compound	symmetry	case	experimental value	theory	remark	calculated electronic band gap [eV]
trigonal GaAl2N3	P3m1, no. 156	biaxial ε∥ = -2%, (0001) plane	GaAl2N3 (alloy, P63mc): band gap 4.87 eV (film, optical transmittance and reflectance)	PBEsol+D3(BJ)	-	2.86
KCaYF6	P-6	-	-	r2SCAN meta-GGA	-	8.20
trigonal ZrV2S4Se2	P-3m1, no. 164	biaxial ε∥ = -0.75%, (0001) plane	-	HSE06 hybrid DFT	doubtful	0.37
trigonal FrK2F3	P-3m1, no. 164	+1.2% [0001] uniaxial strain	-	r2SCAN meta-GGA	-	6.01
triclinic Rb3LuBrCl5	P1, no. 1	-	-	r2SCAN meta-GGA	-	5.44
rhombohedral InB4NAs4	R3m, no. 160	biaxial ε∥ = +2.4%, (10-10) plane	-	HSE06 hybrid DFT	-	0.63
rhombohedral Al5As2Sb3	R3m, no. 160	lattice parameters set to Ga5As2Sb3 values	-	HSE06 hybrid DFT	-	1.13
zinc-blende CdS	-	-	band gap 2.42 eV (sphalerite, 298 K)	WC	-	0.97
orthorhombic MgO2	Cmcm, no. 63	-	MgO2 (Pa-3): optical gap 4.41 eV (nanostructure, UV-Vis absorption)	HSE06 hybrid DFT	-	3.67
ScGaAlN3	I4mm	+1.6% uniaxial strain along [001], other dimensions held	-	r2SCAN meta-GGA	-	1.25
trigonal CsPbO6I	P312, no. 149	under an applied pressure of 10 GPa	-	revPBE0	-	4.12
monoclinic Si	C2/m, no. 12	biaxial ε∥ = +4.5%, (001) plane	unstrained Si (cubic, Fd-3m): band gap 1.11 eV	B3LYP	-	1.11
orthorhombic Cu2HgGeSe2Te2	Fmm2, no. 42	biaxial ε∥ = -0.8%, (010) plane	-	r2SCAN meta-GGA	-	0.00
rhombohedral Pb4SSeTe2	R3m, no. 160	-	-	AM05	-	1.04
CrB-type WB	-	uniaxial [010] strain of +2.4%, laterally clamped	unstrained WB (β, orthorhombic Bf CrB-type, Cmcm): band gap 0 eV (metallic, no gap)	HISS	-	0.00
monoclinic NbSnS4	P2/m, no. 10	-	-	HSE06+D3(BJ)	-	0.00
tetragonal MnPt5	P4/mmm, no. 123	-	-	DFT (PBEsol)	not the ground state	0.00
rhombohedral Mg2CdZnS4	R3m, no. 160	-	-	PBEsol+D3(BJ)	-	1.94
hexagonal Hf2GeN	P6_3/mmc, no. 194	biaxial ε∥ = +2.4%, (0001) plane	-	HSE06 hybrid DFT	-	0.00
InAl3P4	R3m	-	-	HSE06 hybrid DFT	-	1.87
3R-MoSe2	-	biaxial ε∥ = +1.2%, (0001) plane	MoSe2 (3-layer polytype, R3m): optical gap 1.4 eV (nanostructure, 2 layers, 4 K, photoluminescence)	r²SCAN+rVV10	-	0.88
anatase TiO2	-	+0.8% [001] uniaxial strain	unstrained TiO2 (I41/amd): optical gap 3.2 eV (the edge, not the first allowed direct transition, at room temperature, by optical absorption)	DD-RSH-CAM	-	4.68
hexagonal Si2CGe	P6_3mc, no. 186	biaxial ε∥ = -0.75%, (0001) plane	-	r²SCAN+D3(BJ)	-	0.00
VRhSn	F-43m	-	-	HSE06 hybrid DFT	-	1.30